Simulation summary

1. Al3AsBi3In (space group No. 8): PET-OMAD-S (machine-learned potential) energy of formation 0.02 eV/atom
2. C3MoSi2 (space group No. 44): PET-OMat-S (machine-learned potential) shear modulus (Hill average) 75.96 GPa, Young's modulus (Hill average) 202.1 GPa, Poisson's ratio (Hill average) 0.330, longitudinal speed of sound in a polycrystal 8.071 km/s, transverse speed of sound in a polycrystal 4.064 km/s, elastic Debye temperature 604.2 K
3. 6H-perovskite Ba3CaO9Ru2, neutral missing ruthenium atom, 30-atom simulation cell, with respect to the elemental phases: AM05 (remark: doubtful: it includes the strain energy of another functional's geometry) defect formation energy 7.49 eV
4. CGeSn2 (space group No. 31): PBEsol density of states within about 0.2 eV of the Fermi level 0.093 states/eV per atom
5. Nb2MoSi6 (space group C222), (001) surface, 19.6 Å film: optB86b-vdW density of states within about 0.2 eV of the Fermi level 0.493 states/eV per atom
6. Al2AsSb (space group No. 8): optB88-vdW volume 26.8 Å³/atom
7. Ba2O6SnTa (space group No. 225): SevenNet-0 (machine-learned potential) bulk modulus 108 GPa
8. rock-salt silver chloride: GFN1-xTB (tight binding) volume 21.7 Å³/atom; vs experiment: volume 21.33 Å³/atom (diffraction)
9. zabuyelite (lithium carbonate) (space group No. 15), (001) slab, film thickness 5.6 Å: PET-OMAD-S (machine-learned potential) surface energy 0.20 J/m2
10. MoS4Zr (space group No. 187): r2SCAN+D3(BJ) (remark: doubtful) density of states within about 0.4 eV of the Fermi level 0.158 states/eV per atom
11. STe3Zn4 (space group No. 215): PBE (remark: doubtful) mean electronic relative permittivity 8.579
12. Ge3N8Si2Ti (space group No. 6), carbon-on-nitrogen substitution (site 2 of 8), 1 of 24 replaced: SevenNet-0 (machine-learned potential) substitution energy 3.22 eV
13. AlInN2 (space group No. 33), (100) slab, film thickness 11.4 Å: PBEsol ionization energy 5.35 eV
14. RbBH4 (rubidium borohydride), (001)-oriented film, roughly 10 angstroms thick, using the ordered phase's crystallographic axes, outermost hydrogen atoms replaced by chlorine: optB88-vdW electron affinity 2.41 eV
15. AgCu2Ni (space group No. 119): r2SCAN energy of formation 0.16 eV/atom
16. F4GeSn (space group No. 4), two-dimensional (2D) nanosheet, 2 monolayers: r2SCAN+rVV10+SOC theoretical band gap 4.18 eV
17. AlB2Re2 (space group No. 65), (110) slab, film thickness 8.8 Å: MACE-MPA-0 (machine-learned potential) surface energy 2.59 J/m2
18. Hg3B2O6 (space group R-3c), sheet, 1 layer: LDA cleavage energy 0.82 J/m2
19. Al12Mo2NbTa (space group No. 47), neutral missing aluminum atom (site 2 of 6), supercell size: 32 atoms: PBEsol density of states within about 0.4 eV of the Fermi level 0.341 states/eV per atom
20. SiO2 (silica), (100)-oriented film, thickness ~10 Å, S replacing the outermost O atoms: HSE06@PBE theoretical band gap 1.66 eV
21. GeNiPd (space group No. 156): PET-OMat-S (machine-learned potential) energy of formation -0.30 eV/atom
22. Cd2S3Zn (space group No. 156), mercury-on-cadmium substitution (site 1 of 2), 1 of 8 replaced: PBEsol (remark: doubtful: it includes the strain energy of another functional's geometry) substitution energy 0.86 eV
23. Mo2SSe6TeW2, two-dimensional (2D) nanosheet: Stillinger-Weber (force field) energy of mixing from WMoSe3Te and WMoSe3S as such sheets 1.119 meV/atom
24. AlN (space group Fm-3m), (110) surface, 7.2 Å film: PBEsol electron affinity 3.78 eV; vs experiment: AlN (phase not stated): electron affinity 1.9 eV (clean surface, approximate)